First-principles data

K2PtC2 (P-3m1)
functional: PET-OMat-S+D3(BJ) (machine-learned potential)
mean atomic volume: 23 A^3/atom

Ba1 F1 Li1 Te1 (P4/nmm), -0.8% biaxial strain in the (110) plane
functional: DFT (PBEsol)
mean atomic volume: 24 A^3/atom

Au4 Cd1 Ge1 La2 (R-3m)
functional: DFT (PBEsol)
mean atomic volume: 22 A^3/atom

Ba1 Mo1 S4 (I4_1/a)
functional: DFT (PBEsol)
mean atomic volume: 27 A^3/atom

B5 Ga1 N3 P3 (Amm2)
functional: DFT-LDA
mean atomic volume: 13 A^3/atom

As1 Mn1 V1 (P4/nmm)
functional: MACE-MPA-0 (machine-learned potential)
mean atomic volume: 14 A^3/atom
experimental value: volume 14.97 Å³/atom (diffraction)

HfW2MoN4 (P-3m1), +1.5% biaxial strain in the (10-10) plane
functional: MACE-MPA-0 (machine-learned potential)
mean atomic volume: 11 A^3/atom

RbTe2Se6 (R-3m), at 1 GPa
functional: PET-MAD-S 1.6 (machine-learned potential)
mean atomic volume: 34 A^3/atom

Ru5Ni3 (Pmm2), -3.6% biaxial strain in the (001) plane
functional: PET-OMat-S (machine-learned potential)
mean atomic volume: 12 A^3/atom

Cr1 Pt1 S4 (P2/m)
functional: rev-vdW-DF2
mean atomic volume: 17 A^3/atom

GeSn5N8 (F-43m), -3% uniaxial strain along [001]
functional: r2SCAN meta-GGA
mean atomic volume: 13 A^3/atom

C1 Ge1 O1 Sn1 (P3m1)
functional: r2SCAN meta-GGA
mean atomic volume: 15 A^3/atom